CoCrSb2 [P-3m1] by r2SCAN => formation enthalpy -0.1 eV atom⁻¹
F5SrZr [C2/c] by r2SCAN => formation enthalpy -3.9 eV atom⁻¹
MnCrO3 [R3] by r²SCAN+U => formation enthalpy -2.1 eV atom⁻¹
Cr2Li3NiO6 [P-1] by r²SCAN+U => formation enthalpy -2.1 eV atom⁻¹
STa2 [P4/nmm] by PBE => formation enthalpy -0.6 eV atom⁻¹
β-Li2O3Ti by r²SCANh => formation enthalpy -2.9 eV atom⁻¹; vs measured: formation enthalpy -1671 kJ/mol, or -2.886 eV/atom (298.15 K, National Bureau of Standards selected value)
CrS [R-3] by r²SCAN+rVV10 => formation enthalpy -0.8 eV atom⁻¹; vs measured: CrS (phase not stated): formation enthalpy -37.2 kcal/mol (298 K)
CaAuAs [I41md] by r2SCAN => formation enthalpy -0.9 eV atom⁻¹
NaF2 [Immm] by r²SCAN+rVV10 => formation enthalpy -1.9 eV atom⁻¹
CdLi2MgZr2 [P3m1] by r2SCAN => formation enthalpy 0.0 eV atom⁻¹
Ag3BiSe3 [R3c] by r²SCAN+rVV10 => formation enthalpy -0.2 eV atom⁻¹
Hf9Ir3SiV [P63/mmc] by r2SCAN => formation enthalpy -0.6 eV atom⁻¹
Hg2O3ScTl3 [P21/m] by r²SCAN+rVV10 => formation enthalpy -1.4 eV atom⁻¹
LiFeCr4S8 [F-43m] by r2SCAN => formation enthalpy -1.1 eV atom⁻¹
CoOsRu2Ta4 [I4/mmm] by r2SCAN => formation enthalpy -0.3 eV atom⁻¹
BaLa2O5Zn [I4/mcm] by PBE => formation enthalpy -2.8 eV atom⁻¹
ordered MgSe0.5S0.5 [I-42d] by PBE => formation enthalpy -1.3 eV atom⁻¹
BaMo6S2Se6 [R-3] by PBE => formation enthalpy -0.8 eV atom⁻¹
CsMn2OSb [I4mm] by r²SCAN+rVV10 => formation enthalpy -0.9 eV atom⁻¹
Na2CdS2 [P3221] by r²SCAN+rVV10 => formation enthalpy -1.0 eV atom⁻¹
Bi2ClO4Y [P4/mmm] by PBE => formation enthalpy -2.0 eV atom⁻¹
Cu4LiTi [F-43m] by r2SCAN => formation enthalpy 0.0 eV atom⁻¹
Br3GaLi [P21/m] by r²SCAN+rVV10 => formation enthalpy -1.2 eV atom⁻¹
FeLi5N2 [Immm] by r2SCAN => formation enthalpy -0.4 eV atom⁻¹
MgP2 [P21/c] by r2SCAN => formation enthalpy -0.4 eV atom⁻¹
CoFeSiTa [F-43m] by r2SCAN => formation enthalpy -0.4 eV atom⁻¹
O6Pb2WZn [Pnma] by r²SCANh => formation enthalpy -1.8 eV atom⁻¹
Cs2CrS2 [P-1] by r2SCAN => formation enthalpy -1.1 eV atom⁻¹
Cl2IRb2 [Cmmm] by PBE => formation enthalpy -1.6 eV atom⁻¹
Li2TiSiO5 [P-1], no spin by r²SCAN+U => formation enthalpy -3.0 eV atom⁻¹
CuF3 [R-3c] by HSE06 => formation enthalpy -1.5 eV atom⁻¹
SrLaAsTe [P4/mmm] by r²SCAN+rVV10 => formation enthalpy -1.8 eV atom⁻¹